[HSEsol] Mg3Cd8SnTe12 (P1): formation enthalpy = -0.59 eV atom⁻¹
[r2SCAN meta-GGA] TiTa4Nb4 (I4/mmm): formation enthalpy = 0.02 eV atom⁻¹
[HSE06 hybrid DFT] Ge2ON2 (Cmc21): formation enthalpy = -0.59 eV atom⁻¹
[r2SCAN0] Sr2Zr7O16 (R-3): formation enthalpy = -3.76 eV atom⁻¹
[r2SCAN meta-GGA] La4RhSi5O18 (P1): formation enthalpy = -3.03 eV atom⁻¹
[r2SCAN meta-GGA] TbRhGe (Pnma): formation enthalpy = -1.06 eV atom⁻¹
[r2SCAN+rVV10] Cr2VO8 (C2/m): formation enthalpy = -1.97 eV atom⁻¹
[r2SCAN meta-GGA] BaSiP2 (I-42d): formation enthalpy = -0.84 eV atom⁻¹
[r2SCAN meta-GGA] ZnCoFe4O8 (F-43m): formation enthalpy = -1.57 eV atom⁻¹
[r2SCAN meta-GGA] Tb2SeF4 (R-3m): formation enthalpy = -3.96 eV atom⁻¹
[r2SCAN+rVV10] ScInTe3 (P3m1): formation enthalpy = -0.91 eV atom⁻¹
[DFT (PBEsol)] FeB-type TiSi (Pnma): formation enthalpy = -0.85 eV atom⁻¹; vs experiment: formation enthalpy = -0.752 eV/atom (direct reaction calorimetry)
[r2SCAN meta-GGA] TmPt2B (P6222): formation enthalpy = -1.13 eV atom⁻¹
[r2SCAN meta-GGA] Ce6YO12 (R-3): formation enthalpy = -3.76 eV atom⁻¹
[r2SCANh] Sc2MoO6 (P42/mnm): formation enthalpy = -3.06 eV atom⁻¹
[r2SCAN meta-GGA] YNiCuSi2 (I-4m2): formation enthalpy = -0.75 eV atom⁻¹
[r2SCAN+rVV10] CuIn8As7S32 (I-4): formation enthalpy = -0.24 eV atom⁻¹
[r2SCAN+rVV10] TmTaO4 (P2/c): formation enthalpy = -3.67 eV atom⁻¹
[r2SCAN+rVV10] Y2AsS (R-3m): formation enthalpy = -2.10 eV atom⁻¹
[r2SCAN meta-GGA] SrCrHO2 (P4/mmm): formation enthalpy = -2.14 eV atom⁻¹
[r2SCAN meta-GGA] matlockite-type barium fluorobromide (P4/nmm): formation enthalpy = -3.44 eV atom⁻¹
[r2SCAN meta-GGA] CaZnGe (P63/mmc): formation enthalpy = -0.63 eV atom⁻¹
[r2SCAN meta-GGA] CuAu2AsO4 (P1): formation enthalpy = -0.55 eV atom⁻¹
[r2SCANh] Ga3AlP4 (P-43m): formation enthalpy = -0.60 eV atom⁻¹